Formula & Symmetry & Theory & Remark & Electron effective mass [m_e] & measured \\
\hline
hexagonal Ba2AgCuSb2 & P-6m2 & TASK & - & 0.38 & - \\
Al4TeSeS2Br4 & P1 & SCAN+rVV10 & doubtful & 0.47 & - \\
trigonal CsK2F3 & P-3m1 & r²SCAN & - & 0.47 & - \\
rhombohedral Cd3PbSeTe3 & R3m & LDA & - & 0.18 & - \\
tetragonal Li3InAl2Se6 & I-4 & LDA & - & 0.26 & - \\
tetragonal RbAlSiO4 & I-4 & SCAN+rVV10 & - & 0.50 & - \\
rhombohedral CdPbO3 & R-3 & r2SCAN+rVV10 & doubtful: the gap is so narrow that the bands may be inverted & 0.12 & - \\
trigonal Ba3S2Te & P-3m1 & AM05 & - & 0.42 & - \\
rhombohedral CaGe2Br6 & R-3m & LDA & - & 0.36 & - \\
monoclinic ZnCrO4 & P2/c & PBEsol & - & 1.01 & - \\
GaAl2B2P5 & R3m & r²SCAN & - & 0.40 & - \\
rhombohedral In3Al4P4As3 & R3m & PBEsol & - & 0.35 & - \\
triclinic Cu2InAlSeS3 & P1 & GAM & - & 0.18 & - \\
orthorhombic GaAlIn2SbAs3 & Pmm2 & HSE06 & - & 0.06 & - \\
HgMgZnS2Se & Pm & r²SCAN & - & 0.13 & - \\
trigonal Cs2AgIrCl6 & P-3m1 & LDA+SOC & - & 1.38 & - \\
monoclinic Zn3AsCl3 & Pm & LDA & - & 0.20 & - \\
monoclinic Mg2Cd2Zn2Se5S & C2 & r2SCAN-L & - & 0.16 & - \\
Sr2In2Al2Te5Se3 & P1 & PBEsol & - & 0.22 & - \\
Ba2SrO3 & Immm & BEEF-vdW & - & 0.54 & - \\
orthorhombic RbZnAuS2 & Cmme & MVS & - & 0.48 & - \\
zinc-blende CdSe & F-43m & LDA & - & 0.04 & CdSe (F-43m): electron mass = 0.119 m_e (film, doped, 10.5 nm, 4.2 K, cyclotron resonance) \\
rhombohedral SrCdSn2O6 & R3 & LDA & - & 0.25 & - \\
trigonal HfTi2GeC4 & P3m1 & PBEsol & - & 0.46 & - \\